When Cd2CaP2 (P-3m1) is measured, the band gap is 1.58 eV (powder, photoluminescence). Cd2CaP2 (space group P-3m1) was studied in DSH, where its calculated minimum direct energy gap equals 1.486 eV.
Within TPSS, Ge2SiC (space group P-4m2) is found to have a cell volume per atom of 16.9 A^3/atom.
As measured, AlN (P63mc) has a band gap of 6.2 eV (wurtzite, 300 K, direct). Within DD-r2SCANH, AlN is found to have a calculated minimum direct energy gap of 6.553 eV.
AlIn2PAs2 (space group Cm) was studied in rev-vdW-DF2, where its cell volume per atom equals 25.9 A^3/atom.
AlCoMnTa (space group F-43m) was studied in PET-OMat-S+D3(BJ) (machine-learned potential), where its formation enthalpy equals -0.43 eV per atom.
Ta3In (space group P4/mmm) was studied in WC, where its N(E) within ~0.2 eV of E_F equals 0.563 states/eV per atom and its mean carrier speed at the Fermi energy equals 3.567 10⁵ m/s.
Within r2SCAN+D3(BJ), Ti3V2WRh3Ga3 (space group Imm2) is found to have a magnetic moment of 0.64 μB per atom.
NbScO4 (space group Pnc2) (on the lattice of AlNbO4) was studied in HSE06+BSE, where its E_b (lowest direct exciton) equals 0.455 eV and its refractive index n at 589 nm with electron-hole interaction equals 2.407.
Within DFT-HSE06, AgSn2Te3 (space group Immm) is found to have a lowest optical-branch frequency at the BZ center (negative for an imaginary mode) of 37.79 1/cm.
Cu2ScAlO4 (space group R-3m) (1 + 1 superlattice) was studied in DFT-PBEsol, where its C44 equals 25.93 GPa, its Poisson's ratio (Hill) equals 0.342, its longitudinal sound velocity v_l (polycrystalline) equals 6.972 km/s, its transverse elastic wave velocity in the polycrystal equals 3.418 km/s and its θ_D from the mean sound velocity equals 509.6 K.
Within r2SCAN+D3(BJ), Sn4S5Te3 (space group P3m1) is found to have a N(E) within ~0.4 eV of E_F of 0.234 states/eV per atom, a Voigt–Reuss–Hill shear modulus of 15.74 GPa, a modulus of elasticity (Hill average) of 40.37 GPa, a C11 of 91.20 GPa, a C12 of 38.66 GPa and a C13 of 11.73 GPa.
Within GFN1-xTB (tight binding), GeSi10C (space group P3m1) (+1.5% biaxial strain in the (11-20) plane) is found to have a lowest optical-branch frequency at the BZ center (negative for an imaginary mode) of 43.34 1/cm.
Al4NAs2Sb (space group I-4) was studied in DFT-r2SCAN, where its cell volume per atom equals 20.2 A^3/atom.
Within PET-OMAD-S (machine-learned potential), Sr2PdGa3 (space group Pmm2) is found to have a Voigt–Reuss–Hill shear modulus of 22.70 GPa, a modulus of elasticity (Hill average) of 58.48 GPa, a Poisson's ratio (Hill) of 0.288, a longitudinal sound velocity v_l (polycrystalline) of 3.706 km/s, a transverse elastic wave velocity in the polycrystal of 2.022 km/s and a θ_D from the mean sound velocity of 231.3 K.
Within DFT-r2SCAN, NbLaMg2O6 (space group R3) is found to have a formation enthalpy of -3.15 eV per atom.
Within DFT-PBEsol, GaInTe (space group P3m1) (+2% uniaxial strain along [0001]) is found to have a lowest optical-branch frequency at the BZ center (negative for an imaginary mode) of 73.02 1/cm.
Hg2Zn4S5Se (space group R3m) (+2% biaxial strain in the (0001) plane) was studied in DFT (LDA), where its cell volume per atom equals 21.6 A^3/atom.
GaAlIn2As2Sb2 (space group Pm) was studied in SG4, where its bulk elastic modulus equals 54 GPa.
Within r2SCAN+SOC, AuTa (space group P4/mmm) is found to have a N(E) within ~0.2 eV of E_F of 0.620 states/eV per atom.
ZnLaSi (space group P-6m2) (+3% biaxial strain in the (0001) plane, other dimensions held) was studied in DFT-PBEsol, where its N(E) within ~0.2 eV of E_F equals 0.810 states/eV per atom, its mean carrier speed at the Fermi energy equals 2.974 10⁵ m/s, its strain energy equals 25.06 meV/atom and its mean biaxial stress (tension positive) equals 5.822 GPa.
Mo3FeV4 (space group Fmmm) was studied in DFT-HSE06, where its lowest optical-branch frequency at the BZ center (negative for an imaginary mode) equals 84.49 1/cm.
Within DFT-HSE06, AlGa2InP4 (space group P-42m) is found to have a calculated minimum direct energy gap of 2.223 eV.
Within r2SCAN+D3(BJ)-ATM, VAg2PO6 (space group C2/m) (at 2 GPa) is found to have an average high-frequency dielectric constant of 4.694 and a long-wavelength refractive index n_∞ averaged over polarisation directions of 2.167.
Within DFT-PBEsol, HgAg2GeTeSSe2 (space group P1) is found to have a transverse elastic wave velocity in the polycrystal of 1.480 km/s and a θ_D from the mean sound velocity of 167.3 K.
Experiment gives Sn2Au (Pbca) a volume of 23.72 Å³/atom (diffraction). Sn2Au (space group Pnnm) was studied in rev-vdW-DF2, where its cell volume per atom equals 25.7 A^3/atom.
rock-salt AlSb was studied in HSE03, where its N(E) within ~0.4 eV of E_F equals 0.451 states/eV per atom and its highest zone-center phonon frequency of the computed cell equals 210.2 1/cm.
ScNi2P2 (space group I4/mmm) was studied in DFT-PBEsol, where its N(E) within ~0.2 eV of E_F equals 0.299 states/eV per atom, its Voigt–Reuss–Hill shear modulus equals 84.06 GPa, its modulus of elasticity (Hill average) equals 217.3 GPa, its C11 equals 284.4 GPa, its C12 equals 81.77 GPa and its C13 equals 136.5 GPa.
Within DFT-PBEsol, Cu2GeS2Te (space group Imm2) (-2% uniaxial strain along [010]) (remark: doubtful: the gap is so narrow that the bands may be crossed or inverted) is found to have a calculated electronic band gap of 0.08 eV.
Within DFT-HSE06, GaMg3N (space group Pm-3m) is found to have a lowest optical-branch frequency at the BZ center (negative for an imaginary mode) of 165.9 1/cm.
Within SCAN+rVV10, Sc4As3Se (space group Pm-3m) is found to have a formation enthalpy of -1.66 eV per atom.
Ga3In3SeS2Te3 (space group P1) was studied in r2SCAN+D3(BJ), where its cell volume per atom equals 28.5 A^3/atom.
Within DFT-PBEsol, Al2YCu3O6 (space group C2/m) (remark: doubtful: the cell and its end members may not have kept one structure) is found to have a mixing energy relative to CuAlO2 and CuYO2 in the R-3m structure of 75.11 meV/atom.